wurtzite cadmium(II) selenide in P63mc
functional: r²SCANh
theoretical Eg (direct): 1.64 eV
expt.: band gap = 1.7 eV (300 K)

orthorhombic LiEuPSe4 in Ama2
functional: r²SCAN0
theoretical Eg (direct): 2.78 eV
expt.: optical gap = 2.0 eV (at an unstated temperature)

Li2ZnSnSe4 in Pc, on the r2SCAN structure
functional: QSGW with the vertex
theoretical Eg (direct): 3.30 eV
expt.: band gap = 2.0 eV (powder, diffuse reflectance)

orthorhombic terbium orthoferrite (TbFeO3) in Pnma
functional: r²SCAN+rVV10
remark: 4f levels left out
theoretical Eg (direct): 1.63 eV

Na3MoO4Cl in P4/nmm, on the r2SCAN structure
functional: CAM-B3LYP
theoretical Eg (direct): 9.12 eV

tetragonal K2ZnSn2Se6 in P4/ncc
functional: B3LYP
theoretical Eg (direct): 2.81 eV

orthorhombic strontium diazide (Sr(N3)2) in Fddd
functional: r²SCANh
theoretical Eg (direct): 4.93 eV

monoclinic Li2In2SiSe6 in Cc, on the r2SCAN+rVV10 structure
functional: G0W0 from PBE
theoretical Eg (direct): 2.76 eV
expt.: band gap = 2.54 eV (powder)

tetragonal strontium molybdate(VI), on the r2SCAN structure
functional: PBEsol-1/2
theoretical Eg (direct): 5.00 eV

pyrophanite (manganese(II) titanate) in R-3, on the r2SCAN+U structure
functional: LC-ωPBE
theoretical Eg (direct): 8.95 eV

KBaB5O9 in P21/c, on the r2SCAN structure
functional: B3LYP
theoretical Eg (direct): 7.08 eV

orthorhombic copper sulphate (CuSO4) in Pnma
functional: r²SCAN+rVV10
theoretical Eg (direct): 1.27 eV

ulexite (NaCaB5O6(OH)6·5H2O)
functional: revPBE+D3
theoretical Eg (direct): 5.53 eV

orthorhombic Ba2YInSe5 in Cmc21, on the r2SCAN+rVV10 structure
functional: an optimally tuned hybrid with spin-orbit coupling
theoretical Eg (direct): 2.52 eV
expt.: band gap = 2.31 eV (powder, diffuse reflectance)

PtS in P42/mmc, on the r2SCAN structure
functional: r²SCAN0
theoretical Eg (direct): 2.72 eV
expt.: band gap = 0.64 eV (thermal gap)

trigonal caesium antimony bromide (Cs3Sb2Br9) in P-3m1, on the r2SCAN+rVV10 structure
functional: DD-RSH-CAM with spin-orbit coupling
theoretical Eg (direct): 3.01 eV
expt.: band gap = 2.36 eV (trigonal)

orthorhombic Ba2BiInS5 in Cmc21, on the r2SCAN+rVV10 structure
functional: G0W0 from PBE
theoretical Eg (direct): 2.84 eV

monoclinic LiSrBO3 in P21/c, on the r2SCAN structure
functional: DD-r²SCANH with spin-orbit coupling
theoretical Eg (direct): 8.55 eV

orthorhombic BaV2O6·H2O in P212121, on the r2SCAN structure
functional: B3LYP
remark: it relaxed far from the starting structure
theoretical Eg (direct): 5.05 eV

monoclinic BiCdO2Cl in P21/m, on the r2SCAN+rVV10 structure
functional: G0W0 from r²SCAN, plus r²SCAN's shift by spin-orbit coupling
theoretical Eg (direct): 4.64 eV

rhombohedral Bi2Te3 in R-3m, on the r2SCAN+rVV10 structure
functional: r²SCAN0
theoretical Eg (direct): 1.55 eV
expt.: smallest direct gap = 0.18 eV

CsVO3 in Pbcm, on the r2SCAN structure
functional: HSE06
remark: it relaxed far from the starting structure
theoretical Eg (direct): 4.75 eV

chalcopyrite silver aluminum diselenide, on the r2SCAN structure
functional: CAM-B3LYP
theoretical Eg (direct): 4.94 eV
expt.: band gap = 2.55 eV (chalcopyrite)

Cs2Ba3(P2O7)2 in P212121
functional: HSEsol
theoretical Eg (direct): 6.62 eV

γ-Si3N4 in Fd-3m, on the r2SCAN structure
functional: mBJ
theoretical Eg (direct): 4.85 eV
expt.: band gap = 4.8 eV (c (cubic))

PbCl2-type thorium(IV) sulfide
functional: HSE06
theoretical Eg (direct): 1.77 eV

orthorhombic cesium lead tribromide, on the r2SCAN+rVV10 structure
functional: an optimally tuned hybrid with spin-orbit coupling
theoretical Eg (direct): 2.37 eV

cubic boron monoarsenide in F-43m, on the r2SCAN structure
functional: B3LYP
theoretical Eg (direct): 4.57 eV
expt.: smallest direct gap = 4.12 eV (298 K, ellipsometry)

tolbachite (cupric chloride) in C2/m
functional: r²SCANh
theoretical Eg (direct): 2.45 eV

monoclinic Li2MoO3(TeO3) in P21/c
functional: HSE06
theoretical Eg (direct): 4.36 eV

Na2Zn3(SeO3)4 in C2/c, on the r2SCAN structure
functional: CAM-B3LYP
theoretical Eg (direct): 8.38 eV

orthorhombic caesium triborate (CsB3O5) in P212121, on the r2SCAN structure
functional: G0W0 from r²SCAN, plus r²SCAN's shift by spin-orbit coupling
theoretical Eg (direct): 8.89 eV
expt.: optical gap = 7.42 eV (absorption edge)